First-principles data

trigonal TaV$_{5}$C$_{4}$Si$_{2}$ (space group P$\bar{3}$m1) | PET-OMat-S (machine-learned potential) (remark: without LO-TO splitting) | highest zone-center phonon: 649 cm-1
Al3As2Sb (space group P3m1) | r2SCAN meta-GGA (remark: without LO-TO splitting) | highest zone-center phonon: 375 cm-1
hexagonal silicon diphosphate (SiP$_{2}$O$_{7}$) (space group P6$_{3}$/m), +3% biaxial strain in the (0001) plane, other dimensions held | DFT (PBEsol) (remark: without LO-TO splitting) | highest zone-center phonon: 1228 cm-1 [observed: unstrained SiP2O7 (cubic, Pa-3): highest zone-centre phonon 1234 cm⁻¹ (polycrystal, Ag mode, Raman spectroscopy)]
NiAs-type PtBi (space group P63/mmc) | r2SCAN meta-GGA (remark: without LO-TO splitting) | highest zone-center phonon: 166 cm-1
MoWS2Te2 (space group P-6m2), -0.75% biaxial strain in the (0001) plane | MACE-MPA-0+D3(BJ) (machine-learned potential) (remark: without LO-TO splitting) | highest zone-center phonon: 406 cm-1
rhombohedral gold copper iodide AuCuI$_{2}$ (space group R3m) | DFT (PBEsol) (remark: without LO-TO splitting) | highest zone-center phonon: 151 cm-1
rhombohedral zirconium nitride Zr$_{3}$N (space group R$\bar{3}$c) | MACE-MPA-0 (machine-learned potential) (remark: without LO-TO splitting) | highest zone-center phonon: 471 cm-1
monoclinic magnesium zinc chloride MgZnCl$_{4}$ (space group P2/m) | SevenNet-0+D3(BJ) (machine-learned potential) (remark: without LO-TO splitting) | highest zone-center phonon: 280 cm-1
rhombohedral SiSn (space group R$\bar{3}$m) | DFT-LDA (remark: without LO-TO splitting) | highest zone-center phonon: 392 cm-1
orthorhombic hafnium tungsten vanadium oxide Hf$_{2}$WVO$_{8}$ (space group Cmmm) | PET-OMat-S (machine-learned potential) (remark: without LO-TO splitting) | highest zone-center phonon: 772 cm-1
tetragonal hafnium titanium nitride HfTiN$_{2}$ (space group P4/mmm), +1.6% uniaxial strain along [110], other dimensions held | DFT (PBEsol) (remark: without LO-TO splitting) | highest zone-center phonon: 578 cm-1
cubic indium(II) telluride (InTe) (space group Fm$\bar{3}$m), -3% uniaxial strain along [001], other dimensions held | DFT (PBE) (remark: without LO-TO splitting) | highest zone-center phonon: 110 cm-1
tetragonal La$_{2}$ZnSiO$_{6}$ (space group P4/mmm) | SevenNet-l3i5 (machine-learned potential) (remark: without LO-TO splitting) | highest zone-center phonon: 870 cm-1
cubic yttrium(II) hydride (YH$_{2}$) (space group Fm$\bar{3}$m), on the lattice of LaH2 | PET-OMAD-S (machine-learned potential) (remark: without LO-TO splitting) | highest zone-center phonon: 847 cm-1
rock salt barium monosulfide (space group Fm$\bar{3}$m), -1% uniaxial strain along [110] | PET-OMAD-S (machine-learned potential) (remark: without LO-TO splitting) | highest zone-center phonon: 147 cm-1 [observed: unstrained BaS (Fm-3m): highest zone-centre phonon 150 cm⁻¹ (infrared reflection TO mode)]
monoclinic Ir-Au-Ga-Al compound Ir$_{2}$Au$_{2}$Ga$_{3}$Al$_{3}$ (space group Pm) | PET-MAD-S 1.6 (machine-learned potential) (remark: without LO-TO splitting) | highest zone-center phonon: 350 cm-1
antifluorite dimagnesium plumbide | r2SCAN meta-GGA (remark: without LO-TO splitting) | highest zone-center phonon: 216 cm-1
trigonal Mg$_{3}$SbBi (space group P3m1), +1.6% biaxial strain in the (0001) plane | DFT (PBEsol) (remark: without LO-TO splitting) | highest zone-center phonon: 234 cm-1
monoclinic HfZrS$_{2}$Se$_{2}$ (space group C2) | PET-OMat-S (machine-learned potential) (remark: without LO-TO splitting) | highest zone-center phonon: 372 cm-1
HfSiO4 (space group Cmmm), +2.4% biaxial strain in the (100) plane | DFT (PBE) (remark: without LO-TO splitting) | highest zone-center phonon: 802 cm-1 [observed: unstrained HfSiO4 (I41/amd): highest zone-centre phonon 1018 cm⁻¹ (Raman spectroscopy)]
Co2PdNiP2 (space group P-62m) | SevenNet-l3i5 (machine-learned potential) (remark: without LO-TO splitting) | highest zone-center phonon: 468 cm-1
trigonal SiGe (space group P$\bar{3}$m1) | DFT (PBEsol) (remark: without LO-TO splitting) | highest zone-center phonon: 481 cm-1 [observed: Si0.5Ge0.5 (diamond-type random alloy, Fd-3m): highest zone-centre phonon 490 cm⁻¹ (film, 300 K, Raman scattering)]
tantalum(IV) selenide (TaSe$_{2}$), nanosheet, +2% uniaxial strain in its plane, at right angles to a shortest lattice vector | DFT (PBEsol) (remark: without LO-TO splitting) | highest zone-center phonon: 256 cm-1
alpha-GeTe (space group R3m), +2.25% biaxial strain in the (0001) plane | PET-OMAD-S (machine-learned potential) (remark: without LO-TO splitting) | highest zone-center phonon: 92 cm-1 [observed: unstrained GeTe (rhombohedral, R3m): highest zone-centre phonon 122 cm⁻¹ (A1 mode, Raman)]